Simulation summary

WS3 (space group P4/nmm) was studied in PET-MAD-S 1.6 (machine-learned potential), where its average volume per atom equals 28.3 Å3/atom.
As measured, BaTiS3 (P63/mmc) has a volume of 22.92 Å³/atom (diffraction). Within GGA-PBE, tetragonal BaTiS<sub>3</sub> (space group P4mm, #99) is found to have an average volume per atom of 22.9 Å3/atom.
Measurements on ScAlO3 (Pnma) find a volume of 9.30 Å³/atom (293 K, diffraction). Within SevenNet-l3i5+D3(BJ) (machine-learned potential), rhombohedral ScAlO<sub>3</sub> (space group R32, #155) (R3 order with 43% unlike pairs) is found to have an average volume per atom of 10.1 Å3/atom.
Within GGA-PBE, monoclinic Ca<sub>2</sub>ZrPtO<sub>6</sub> (space group C2/m, #12) is found to have an average volume per atom of 12.4 Å3/atom.
In the lab, SnSe2 (P-3m1) shows a volume of 25.73 Å³/atom (diffraction). Within PBE+D3(BJ), 1T-SnSe<sub>2</sub> is found to have an average volume per atom of 25.6 Å3/atom.
Within GGA-PBEsol, rhombohedral Tl<sub>4</sub>Cl<sub>7</sub> (space group R-3m, #166) (at 4 GPa) is found to have an average volume per atom of 25.7 Å3/atom.
In2AsN (space group P-4m2) (-2% biaxial strain in the (001) plane) was studied in r2SCAN+rVV10, where its average volume per atom equals 20.9 Å3/atom.
Measurements on Li3As (P63/mmc) find a volume of 16.27 Å³/atom (diffraction). Li3As (space group Fm-3m) was studied in GGA-PBE, where its average volume per atom equals 14.6 Å3/atom.
When SiO2 (P3221) is measured, the volume is 12.56 Å³/atom (diffraction). orthorhombic SiO<sub>2</sub> (space group Ima2, #46) was studied in MACE-MPA-0+D3(BJ) (machine-learned potential), where its average volume per atom equals 17.9 Å3/atom.
Within MACE-MPA-0+D3(BJ) (machine-learned potential), trigonal Mg<sub>3</sub>H<sub>4</sub>O<sub>5</sub> (space group P-3m1, #164) is found to have an average volume per atom of 8.3 Å3/atom.
Within GFN1-xTB (tight binding), AlB3N4 (space group Pmm2) (remark: doubtful: it relaxed to a cell whose proportions differ from the given one's by over 8%) is found to have an average volume per atom of 11.5 Å3/atom.
tetragonal Ti<sub>2</sub>AgCu (space group P4mm, #99) (-0.75% biaxial strain in the (001) plane) was studied in GGA-PBE, where its average volume per atom equals 15.8 Å3/atom.
Within GGA-PBEsol, monoclinic Sn<sub>3</sub>GeSi<sub>2</sub>N<sub>8</sub> (space group Pm, #6) (+1.2% biaxial strain in the (001) plane) is found to have an average volume per atom of 13.6 Å3/atom.
trigonal GeSSe (space group P3m1, #156) was studied in rev-vdW-DF2, where its average volume per atom equals 21.4 Å3/atom.
rhombohedral RbMnVO<sub>4</sub> (space group R-3, #148) was studied in PBE+U, where its average volume per atom equals 17.5 Å3/atom.
V2W3C2N3 (space group Pm) (-3% biaxial strain in the (001) plane) was studied in CHGNet 0.3.0 (machine-learned potential), where its average volume per atom equals 9.6 Å3/atom.
rhombohedral AlGa<sub>3</sub>O<sub>6</sub> (space group R3, #146) (-1.6% biaxial strain in the (10-10) plane) was studied in PET-OMAD-S (machine-learned potential), where its average volume per atom equals 9.2 Å3/atom.
trigonal GaAlN<sub>2</sub> (space group P3m1, #156) was studied in LDA, where its average volume per atom equals 10.7 Å3/atom.
Within GGA-PBEsol, FeSeS (space group Pmn21) (+2.4% biaxial strain in the (100) plane) is found to have an average volume per atom of 15.0 Å3/atom.
Within MACE-MPA-0 (machine-learned potential), tetragonal Cd<sub>4</sub>ZnS<sub>3</sub>Te<sub>2</sub> (space group I4mm, #107) is found to have an average volume per atom of 24.2 Å3/atom.
monoclinic SnGeO<sub>4</sub> (space group P2<sub>1</sub>/c, #14) (-0.75% biaxial strain in the (100) plane) was studied in rigid-ion Morse (force field), where its average volume per atom equals 10.5 Å3/atom.
tetragonal NbTiCSi (space group P4/mmm, #123) (at 1.5 GPa) was studied in GGA-PBE, where its average volume per atom equals 13.6 Å3/atom.
Within PET-MAD-S 1.6 (machine-learned potential), trigonal TaTi<sub>2</sub>C<sub>3</sub> (space group P-3m1, #164) is found to have an average volume per atom of 10.5 Å3/atom.
Within GGA-PBEsol, orthorhombic Ag<sub>2</sub>NiSn (space group Pmmn, #59) (at 5 GPa) is found to have an average volume per atom of 15.6 Å3/atom.